Calculations on tetragonal Al2Y (I4/mmm) with HSE06 yield a formation energy from the elements of -0.28 eV/atom. In experiments on Al2Y (Fd-3m), the formation enthalpy is -160.4 kJ/mol (Calvet calorimetry).
With r2SCAN+SOC, we obtain for trigonal Ta3Mo3Al2C4 (P-3m1) a formation energy from the elements of -0.37 eV/atom.
With PBEsol, we obtain for CdMg4SSe4 (I-4m2) a formation energy from the elements of -1.12 eV/atom.
Calculations on monoclinic Sr4Br3Cl5 (Pm) with r2SCAN+D3(BJ) yield a formation energy from the elements of -2.79 eV/atom.
Calculations on tetragonal Ni2CuAl (P4/mmm) with LDA yield a formation energy from the elements of -0.44 eV/atom. In experiments on Ni2CuAl (alloy, Pm-3m), the formation enthalpy is -155.6 kJ/mol (high-temperature direct reaction calorimetry).
Calculations on cubic TiNb2V (F-43m) with AM05 yield a formation energy from the elements of 0.08 eV/atom.
With HSE06, we obtain for Ti2InS (R3m) a formation energy from the elements of -0.84 eV/atom.
With PBEsol, we obtain for rhombohedral HgGa4P4S (R3m) a formation energy from the elements of -0.37 eV/atom.
Calculations on Co4HfTaSi4 (Cmmm) with r2SCAN+rVV10 yield a formation energy from the elements of -0.58 eV/atom.
Calculations on orthorhombic LiMgTlO3 (Imm2) with rSCAN (remark: doubtful: it includes the strain energy of another functional's geometry) yield a formation energy from the elements of -1.85 eV/atom.
Calculations on Hf3In2Al (P4/mmm) with HSE06 yield a formation energy from the elements of -0.29 eV/atom.
Calculations on tetragonal HfPtPd2 (P4/mmm) with HSE06 yield a formation energy from the elements of -1.12 eV/atom.
With SevenNet-0 (machine-learned potential), we obtain for triclinic Pd3Ni3CuAu2In3 (P-1) (remark: doubtful: it relaxed to a cell whose proportions differ from the given one's by over 8%) a formation energy from the elements of -0.22 eV/atom.
With r2SCAN+D3(BJ)-ATM, we obtain for monoclinic Mg2ScWO6 (C2/m) a formation energy from the elements of -2.82 eV/atom.
Calculations on orthorhombic TaWZr2C4 (Pmm2) with r2SCAN-L yield a formation energy from the elements of -0.18 eV/atom.
With LDA, we obtain for orthorhombic Cd2HgS3 (Imm2) a formation energy from the elements of -0.54 eV/atom.
Calculations on orthorhombic PtSbTe (Pmn21) with PBEsol yield a formation energy from the elements of -0.39 eV/atom.
Calculations on rhombohedral CdZn3Se3Te (R3m) with vdW-DF2 yield a formation energy from the elements of -0.68 eV/atom.
Calculations on rhombohedral Sr3Bi2Se6 (R-3m) with rev-vdW-DF2 yield a formation energy from the elements of -1.33 eV/atom.
With PBEsol, we obtain for trigonal GaAlAsSb (P3m1) a formation energy from the elements of -0.22 eV/atom.
Calculations on inverse perovskite Ca3SnO with HSE06 yield a formation energy from the elements of -1.67 eV/atom.
With optB86b-vdW, we obtain for tetragonal Nb2V2GeSi (P4mm) a formation energy from the elements of -0.53 eV/atom.
Calculations on tetragonal Mo2IrNi (I4/mmm) with HSE06 (remark: doubtful: it includes the strain energy of another functional's geometry) yield a formation energy from the elements of -0.07 eV/atom.
With PET-OMAD-S (machine-learned potential), we obtain for rhombohedral Ti2N (R-3m) a formation energy from the elements of -1.46 eV/atom. In experiments on Ti2N (P42/mnm), the formation enthalpy is -1.373 eV/atom (handbook value quoted as experimental).